| Formula | Space group | System | Theory | Result | experimental value |
|---|---|---|---|---|---|
| NiPdPt2O6 | Cmmm, no. 65 | - | DFT-r2SCAN | volume per atom 11 A^3/atom | - |
| LuHfHO3 | R3m | - | DFT-r2SCAN | computed energy gap 4.3 eV | - |
| Li4SnS3 | Pmmn, no. 59 | - | DFT-r2SCAN | volume per atom 18 A^3/atom | - |
| LiNi3O6 | R3, no. 146 | - | r2SCAN+U | maximum magnetic moment on an individual atom 1.12 μ_B; saturation magnetisation μ_0M_s 0.13 T; absolute DOS spin polarization at E_F 100 % | - |
| TlAlSe2 | I4/mcm | - | r2SCAN+rVV10 | Tl s-orbital contribution to the top of the valence band 24 % | - |
| AgPbF8 | P-1, no. 2 | - | DFT-HSE06 | computed direct gap E_g^dir 2.42 eV; crystallographic density D_x 4.67 g/cm3 | - |
| LiScTi3O8 | R3m, no. 160 | - | DFT-r2SCAN | E_f -3.2 eV per atom | - |
| Cs3NbF8 | I-42m, no. 121 | - | an optimally tuned hybrid (PBE-based) | tuned fraction of short-range exact exchange 39.4 %; spread of the Wannier function used for tuning 0.58 Å² | - |
| Eu6Sn2NF | Fm-3m, no. 225 | - | DFT-r2SCAN | G 35.5 GPa; elastic modulus (E) 85 GPa | - |
| CsPd3Bi4Sb | P6mm, no. 183 | nonmagnetic calculation | DFT-r2SCAN | volume per atom 31 A^3/atom | - |
| Na2Li3AuS3 | Aem2, no. 39 | - | DFT-r2SCAN | high-frequency dielectric constant ε_∞ (r2SCAN) 4.18 | - |
| ZnAl2S4 (zinc aluminum sulfide) | I-4, no. 82 | - | DD-RSH-CAM with spin-orbit coupling | computed energy gap 5.0 eV | ZnAl2S4 (spinel, Fd-3m): band gap = 3.42 eV |
| MnTlSb | P4/nmm, no. 129 | - | DFT-r2SCAN | E_f -0.1 eV per atom | - |
| KMn2CuAs2 | I4/mmm, no. 139 | - | DFT-r2SCAN | computed direct gap E_g^dir 1.06 eV | - |
| Hg3Re2O8S2 | Cmce, no. 64 | - | DFT-HSE06 | computed direct gap E_g^dir 4.98 eV; computed band gap in the presence of spin-orbit coupling 4.90 eV; crystallographic density D_x 5.46 g/cm3; energy relative to competing phases -23 meV per atom | - |
| LiAs5O12 | P-31m, no. 162 | - | DFT-HSE06 | crystallographic density D_x 5.11 g/cm3 | - |
| Mg2PtSi | Fm-3m | - | DFT-r2SCAN | net magnetization 0.0 μB/atom | - |
| SrMn2Sb2 | P-3m1, no. 164 | - | DFT-r2SCAN | bulk modulus B_0 45 GPa | - |
| Rb2NiSb2 | Cmcm, no. 63 | - | DFT-r2SCAN | E_f -0.4 eV per atom | - |
| ordered BiI0.5Br0.5 | C2/m, no. 12 | - | r2SCAN+rVV10 | computed energy gap 0.8 eV | BiI0.5Br0.5 (alloy, C2/m): band gap = 0.1 eV (77 K, laser ARPES on cleaved) |
| serrabrancaite (MnPO4·H2O) | - | - | r2SCAN+U | computed direct gap E_g^dir 2.19 eV | - |
| Pd2B | I41/amd, no. 141 | - | DFT-r2SCAN | net magnetization 0.0 μB/atom | - |
| CoS (cobalt monosulfide) | F-43m, no. 216 | - | DFT-r2SCAN | E_f -0.5 eV per atom | CoS (α): formation enthalpy = -19.8 kcal/mol, or -0.429 eV/atom (298 K) |
| AlPO4 | Cmcm | - | GW (G0W0 from r2SCAN) | computed energy gap 9.0 eV | AlPO4 (phase not stated): optical gap = 8.1 eV |